DFT results

## CuPt-ordered AlGaAs2(11-20) surface, 4.1 Å thick film
HSEsol results
ionization energy: 5.9 eV

## BN, C_N center in a sheet, site fraction 1/16
PBE results
net spin moment of the cell: 1 μB
largest spin moment on one atom: 0.284 μB

## Co5Pd [R32], Fe substituting for Co (next to 9 Co and 3 Pd), 1 in 20
SevenNet-l3i5 (machine-learned potential) results
substitution energy: 0.2 eV

## wurtzite ZnTe [P6_3mc], Mn_Zn center, site fraction 1/18
PBEsol results
lattice constant a: 4.289 Å
lattice constant c: 7.055 Å
mean distance from the doped site to its 4 nearest neighbours: 2.662 Å
change in volume per atom: 0.408 %

## corundum-type Rh2O3(0001) surface, 9.2 Å thick film
optB88-vdW results
electron affinity: 4.7 eV

## CsKH6SnO6 [R3]
r2SCAN+D3(BJ) results
remark: doubtful: it includes the strain energy of another functional's geometry
energy of formation: -1.4 eV/atom

## HfZnNa2O4 [C2/m]
HSE06@PBE results
calculated smallest direct gap: 5.147 eV

## InAgI2 [I4/mcm]
PBEsol results
mean electron mass: 0.37 m_e

## InAl5N6(10-10) surface [P31m], 9.6 Å thick film
HSE06@PBE results
electron affinity: 3.3 eV

## In3AsSb2 [Imm2], (010) surface, 13.5 Å film
r²SCAN results
surface energy: 0.4 J/m2

## MoNbN2 [P-6m2]
PBE+D2 results
remark: doubtful: it includes the strain energy of another functional's geometry
energy of formation: -0.7 eV/atom

## SiO2(010) surface [Cc], 8.7 Å thick film
HSE06@PBE results
calculated smallest direct gap: 3.656 eV
measured: bulk SiO2 (P42/mnm): optical gap 8.75 eV (single crystal, 290 K, optical absorption threshold)